[DFT-PBEsol] TiSi3TaC5 in P3m1: theoretical VBM–CBM gap = 0.00 eV
[DFT-r2SCAN] francium thallium manganese fluoride FrTlMnF5 in Pmmm: polycrystalline transverse sound velocity = 1.436 km s⁻¹, Debye temperature ΘD from the average sound velocity = 173.9 K
[DFT-HSE06] CrMoAs2 in Pmc21: cell volume per atom = 14.7 Å3/atom
[PET-OMat-S (machine-learned potential)] Mg4Ti4FeRu3Ni4 in P-43m: enthalpy of formation = -0.29 eV/atom
[DFT (LDA)] IrCoNi2Al4 in Fmmm: mean density of states in a window of roughly ±0.4 eV centred on EF = 0.491 states/eV per atom
[DFT-PBEsol] ordered Ca2IrPtAl0.5Ga0.5 in C2: enthalpy of formation = -0.75 eV/atom
[r²SCAN+D3(BJ)] C10H24As2O4 in C2/m (remark: doubtful): hole effective mass (harmonic mean over directions) = 1.630 m_0
[GW (G0W0@r²SCAN)] In2CdSiO6 in R3: theoretical VBM–CBM gap = 2.80 eV
[MS2] Pb3SnTe4 in C2/m, -1% biaxial strain in the (001) plane: hole effective mass (harmonic mean over directions) = 0.087 m_0
[HSE06+D3(BJ)] ZrSSe in Cm: theoretical VBM–CBM gap = 0.88 eV; vs experiment: ZrSSe (alloy, P-3m1): band gap 1.32 eV (optical absorption)
[DFT-PBEsol] TiPbTeO6 in P-6c2: bulk modulus B0 = 102 GPa
[DFT-PBEsol] K2LaSbTe3S in Pm: cell volume per atom = 34.1 Å3/atom
[DFT-PBEsol] potassium indium fluoride KInF3 in R-3: C13 = 22.50 GPa, C33 = 38.17 GPa, C44 = 8.74 GPa, Hill-averaged Poisson ratio = 0.365, longitudinal sound speed in the polycrystalline material = 3.535 km s⁻¹, polycrystalline transverse sound velocity = 1.627 km s⁻¹
[DFT-HSE06] Co-Pd-Ni compound Co3PdNi4 in Pmm2: mean density of states in a window of roughly ±0.2 eV centred on EF = 0.336 states/eV per atom, spin polarisation near the Fermi level = -33.10 %, largest on-site spin moment = 2.158 μ_B
[PET-OMAD-S (machine-learned potential)] BaSrAgBi in F-43m, +2% biaxial strain in the (111) plane, other dimensions held: strain energy Es = 5.818 meV/atom, mean in-plane stress (negative in compression) = 1.332 GPa
[PET-OMat-S (machine-learned potential)] FeCo3N in Pm-3m, -1.2% uniaxial strain along [110]: strain energy Es = 1.009 meV/atom, axial stress under uniaxial loading (tensile positive) = -2.513 GPa